DFT results

At the PET-MAD-S 1.6 (machine-learned potential) level, the (100) facet of perovskite LaRhO₃ (11.4-Å-thick slab) shows a surface energy σ of 1.48 J m-2. According to LDA, the (10-10) surface of C14 Laves phase NbFe2 [P63/mmc] (8.1 Å film) has an E_vac − E_F of 4.06 eV. At the r²SCAN level, Bh CoPt [P6̄m2] shows a net magnetization of 1.16 μ_B/atom. Experimentally, CoPt (CuAu type, P4/mmm) has a saturation moment per atom of 1 μB (0 K, ordered state). At the MS2 level, the (100) facet of Al₅PAs₄ [I4̄m2] (8.0-Å-thick slab) shows an electron affinity χ of 4.28 eV. According to PBEsol, a neutral S vacancy (3-fold site) in a sheet of Cd2SbPS6 (30-atom cell) has a thickness between the outermost atoms of 3.716 Å and a maximum host-atom displacement Δr_max of 0.425 Å. At the PBE level, the (100) surface of PtAu5 [C2/m] (14.2 Å film) shows an E_vac − E_F of 5.24 eV. At the PBEsol level, P substituting for C in a sheet of C (1 in 32) shows an ionization energy of 4.44 eV. At the PBEsol+D3(BJ) level, the (311) facet of fcc Mg (6.8-Å-thick slab) shows a DOS within ~0.2 eV of E_F of 0.525 states/eV per atom. At the PBEsol level, the (111) surface of Cu [Fm-3m] (6.2 Å film) shows a surface energy σ of 1.70 J m-2. As measured, Cu (Fm-3m) has a mean surface energy of 1.75 J/m² (in ultra high vacuum or helium). At the CHGNet 0.3.0 (machine-learned potential) level, the (100) facet of Pd₄S [P4̄2₁c] (10.4-Å-thick slab) shows a surface energy σ of 0.67 J m-2. According to PW91, Fe₆Co₄NiPt [C2/m] (remark: doubtful: it includes the strain energy of another functional's geometry) has a formation energy referenced to the Cmmm phases of Fe₃Co₂Ni and Fe₃Co₂Pt of 3.145 meV per atom. According to SevenNet-0+D3(BJ) (machine-learned potential), Sn2GeSe6 [C2/m] (remark: without LO-TO splitting) has a highest optical phonon frequency at Γ of 209 cm^-1. At the PBEsol level, Sc₂GaAl₃N₆ [C2/m] shows a total (electronic + ionic) dielectric constant of 32.7. According to r2SCAN+D3(BJ), P substituting for Se (site 3 of 3) in SnGeSSe3 [P3m1] (1 in 12) has an a of 3.683 Å, a unit-cell parameter c of 12.01 Å, a mean dopant-site bond length (CN = 3) of 2.432 Å and a relative change in volume per atom of -0.973 %. According to PBE, a neutral Ga vacancy (VGa) in YIn₂GaN₄ [Cm] (vs. pure elements, 32 atoms/cell) has an energy of formation of 6.36 eV. At the SCAN level, a two-dimensional (2D) nanosheet of HfZr₂TiS₈ (remark: doubtful: it includes the strain energy of another functional's geometry) shows a formation energy per atom of -1.70 eV/atom. According to r²SCAN, the (010) surface of InAl2AsBi2 [Cm] (4.5 Å film) has a calculated E_gap of 1.51 eV. At the PBEsol level, the (001) facet of Cr₂VAs₂I₂ [C2/m] (18.4-Å-thick slab) shows an E_vac − E_F of 4.01 eV. At the r²SCAN level, LaIrGe₃ [I4mm] shows an a of 4.450 Å and a unit-cell parameter c of 10.10 Å. As measured, it has a = 4.434 Å (single crystal, 300 K, single-crystal X-ray diffraction). At the PBEsol level, TiMoN₂ [P3̄m1] shows a V/N of 9.6 A^3/atom. According to PBE, the (110) facet of Fe₃CoB₂ [Fmm2] (5.4-Å-thick slab) has a DOS within ~0.2 eV of E_F of 0.795 states/eV per atom, a spin polarisation near the Fermi level of -43.35 % and a largest local magnetic moment (spin contribution) of 2.594 μ_B. According to MACE-MPA-0 (machine-learned potential), the (010) facet of Y₂ScGaN₄ [Cm] (6.5-Å-thick slab) has a surface energy σ of 1.21 J m-2. According to HSE06, GeSc₂Te₄ [I4̄m2] has a calculated E_gap of 0.85 eV. According to LDA, the (112̄0) facet of TaN [P6̄m2] (4.4-Å-thick slab) has an average nearest-neighbor distance ⟨d_NN⟩ of 2.084 Å, a separation of the film's two opposite outermost atomic planes of 2.739 Å and a shortest nearest-neighbor distance of 2.040 Å.